Q: What does r2SCAN meta-GGA give for YB4 (P4/mbm)?
A: The volume is 10.1 Å3/atom.
Experimentally, it has a volume of 10.16 Å³/atom (diffraction).

Q: What does r2SCAN meta-GGA give for Mg₅O₇₈RuTe₃₆ (No. 143)?
A: The calculated density is 5.83 g/cm³, the energy above the convex hull of competing phases is 14 meV atom⁻¹ and the cohesive energy per atom is 3.88 eV/atom.

Task: estimate the DD-r2SCANH with spin-orbit coupling result for As₂Ga₂Mg₆Se₅ (No. 166).
Answer: difference between the lowest direct and fundamental band gaps (E_dir − Eg) in DD-r2SCANH 1.54 eV

Q: What does r2SCAN meta-GGA give for Co₃GaTh₂ (No. 194)?
A: The volume is 17.0 Å3/atom.

Task: estimate the r2SCAN+rVV10 result for As₇In₈PS₃₂ (No. 81).
Answer: shear modulus 12 GPa and Young's modulus 32 GPa

Q: What does r2SCAN meta-GGA give for AgBO2 (Cc)?
A: The DOS effective mass of electrons mde is 0.88 m_0, the DOS effective mass md* for holes is 1.77 m_0, the closest approach in energy of the next band to the lowest conduction band in the vicinity of the CBM is 2.40 eV, the electron effective mass in the lightest direction is 0.65 m_0, the largest principal value of the conduction-band effective mass tensor is 1.30 m_0 and the abs(Ec↑ − Ec↓) is 0.00 eV.

Task: estimate the DD-r2SCANH with spin-orbit coupling result for MgGeTeO6 (P42nm).
Answer: difference between the lowest direct and fundamental band gaps (E_dir − Eg) in DD-r2SCANH 0.00 eV

Q: What does r2SCAN meta-GGA give for ScPdSn (P-62c)?
A: The heat of formation is -0.88 eV/atom.